Calculated properties

Crystal  Space group  Case  Method  Remark  Result  lab value
W₃MoS₄Te₄  P3m1, trigonal  -  rev-vdW-DF2  -  average volume per atom 21 Å3/atom  -
Ti₂N  I4₁/amd, tetragonal  fixed Mo₂N cell  PBE  -  N(E) within ~0.2 eV of EF 0.605 states/eV per atom  -
RbLaS2  R-3m  +1.6% uniaxial strain along [0001]  PBE+D3(BJ)  -  harmonic mean of the directional hole effective masses 0.713 m₀; E_strained − E_unstrained 1.253 meV atom⁻¹; applied uniaxial stress (σ > 0 for tension) 0.838 GPa  -
WP₂  C2/m, monoclinic  +2.25% shear, axes [010] and [001]  PBEsol  -  N(E) within ~0.2 eV of EF 0.268 states/eV per atom; E_strained − E_unstrained 1.865 meV atom⁻¹; shear stress 1.828 GPa  -
Pb2ZrTiO6  P4mm  -1% biaxial strain in the (100) plane  PBEsol  -  static dielectric constant 161  PbZr0.5Ti0.5O3 (tetragonal perovskite, mainly c-axis oriented, slight rhombohedral content, P4mm): static permittivity 250 (film, along c, 300 K, LCR meter)
MgCdZn₂O₄  Amm2, orthorhombic  -  GW (G0W0 from PBEsol)  -  calculated lowest direct bandgap 1.613 eV  -
Sn₄SeSTe₂  P2/m, monoclinic  -  PBEsol  -  compression modulus 52 GPa  -
Bi₂Sb₂Se₃Te₃  R3m, rhombohedral  (0001) biaxial strain, ε = +1%  PBE+D3(BJ)  -  E_strained − E_unstrained 1.383 meV atom⁻¹; half-trace of the in-plane stress tensor (compression negative) 0.752 GPa  -
InGaO₃  R3c, rhombohedral  ordered, space group R3, 100% unlike pairs  HSE06@PBE  -  calculated bandgap energy 3.0 eV  InGaO3 (β-Ga2O3 type, C2/m): band gap 3.3 eV (approximate)
Mn₅FeSn₂  Amm2, orthorhombic  under uniaxial strain of +2% in the [010] direction  PET-OMat-S (machine-learned potential)  -  E_strained − E_unstrained 3.433 meV atom⁻¹; applied uniaxial stress (σ > 0 for tension) 4.065 GPa  -
CoPtPd2Si4  Pm  -  PBE  -  average nearest-neighbor distance at the 10-coordinate Pd site 2.666 Å  -
rutile VO₂  P4₂/mnm, tetragonal  under uniaxial strain of -1% in the [001] direction  PBEsol  -  N(E) within ~0.2 eV of EF 0.505 states/eV per atom; spin polarisation near the Fermi level 79.08 %; maximum spin magnetic moment on a single atom 0.983 μ_B; E_strained − E_unstrained 1.122 meV atom⁻¹; applied uniaxial stress (σ > 0 for tension) -3.484 GPa  -
Zn₂SSe  P3m1, trigonal  ordered, space group P3m1, 12% unlike pairs  PBE  -  average volume per atom 22 Å3/atom  -
AgAl5Se8  F-43m  -  PBE  -  cell length a 10.79 Å; theoretical density 4.618 g/cm3; avg. NN distance rNN 2.507 Å; shortest bond length from Se to its first coordination sphere 2.503 Å; distance from Se to its farthest first-shell neighbor 2.690 Å  -
HfSnS₄  P2/m, monoclinic  -  optB88-vdW  without LO-TO splitting  maximum zone-center phonon frequency (no LO-TO splitting) 318 cm-1  -
Fe  Fm-3m, cubic  -  SCAN  doubtful  maximum spin magnetic moment on a single atom 2.807 μ_B  Fe (γ (fcc)): ordered moment 0.7 μB (for Fe, precipitates in fcc copper, 1.5-4.6 K, neutron diffraction)
ThCN  C2/m  +2% biaxial strain in the (100) plane, other dimensions held  HSE06  -  calculated lowest direct bandgap 3.151 eV  -
HfTiV2O8  P2  -  PW91  -  N(E) within ~0.4 eV of EF 0.378 states/eV per atom; spin polarisation near the Fermi level 98.80 %; maximum spin magnetic moment on a single atom 1.071 μ_B  -
FeSbI  Pmn2₁, orthorhombic  -  PBE  -  lowest ω_opt(Γ) (< 0 if imaginary) 90.80 cm-1  -
SnGe  R-3m  +1% biaxial strain in the (0001) plane  revTPSS  -  N(E) within ~0.2 eV of EF 0.181 states/eV per atom; mean carrier speed at the Fermi energy 5.180 10⁵ m/s; E_strained − E_unstrained 1.610 meV atom⁻¹; half-trace of the in-plane stress tensor (compression negative) 0.870 GPa  -
rock salt NaH  -  (001) biaxial strain, ε = -1%  SevenNet-0 (machine-learned potential)  -  E_strained − E_unstrained 0.359 meV atom⁻¹; half-trace of the in-plane stress tensor (compression negative) -0.416 GPa  -
HfSn₂GeO₈  Pmmm, orthorhombic  (100) biaxial strain, ε = -0.8%  PBE0@PBE  -  calculated lowest direct bandgap 3.836 eV  -
Al₅P₃As₂  R3m, rhombohedral  (0001) biaxial strain, ε = +3%  PBEsol  -  cell length a 4.045 Å; c lattice constant 47.35 Å; theoretical density 2.804 g/cm3; avg. NN distance rNN 2.404 Å; shortest bond length from P to its first coordination sphere 2.373 Å; distance from P to its farthest first-shell neighbor 2.441 Å  -
In₄GaAlN₆  Cm, monoclinic  -  HSE06@PBE  -  calculated bandgap energy 1.4 eV  -
RbAgO  I4/mmm, tetragonal  -  HSE06  -  calculated lowest direct bandgap 2.778 eV  -
Al₈N₅P₃  P3m1, trigonal  -  PET-OMat-S (machine-learned potential)  -  Hill shear modulus 52.59 GPa; E_VRH 138.1 GPa; elastic stiffness c11 197.5 GPa; elastic stiffness c12 64.18 GPa; elastic stiffness c13 88.72 GPa; elastic stiffness c33 239.0 GPa  -
Mg2TlAlI8  Cmmm  -  PBE+D4  doubtful: it includes the strain energy of another functional's geometry  formation energy -1.0 eV atom⁻¹  -
In₃PSb₂  Imm2, orthorhombic  under uniaxial strain of -1.5% in the [100] direction  MACE-MPA-0 (machine-learned potential)  -  average volume per atom 32 Å3/atom  -
SnPbGe₂Se₄  Pm, monoclinic  (001) biaxial strain, ε = +2.25%  rVV10  -  harmonic mean of the directional hole effective masses 0.442 m₀; E_strained − E_unstrained 6.172 meV atom⁻¹; half-trace of the in-plane stress tensor (compression negative) 1.547 GPa  -
GeSi₄C₅  R3m, rhombohedral  -  r2SCAN+D3(BJ)  -  average volume per atom 11 Å3/atom  -
Ti₂TaNbAl₁₂  Pmmm, orthorhombic  under uniaxial strain of -2% in the [100] direction  SevenNet-l3i5 (machine-learned potential)  -  average volume per atom 16 Å3/atom  -
pyrochlore Lu₂Ti₂O₇  -  at p = 8 GPa  PET-MAD-S 1.6 (machine-learned potential)  -  average volume per atom 11 Å3/atom  -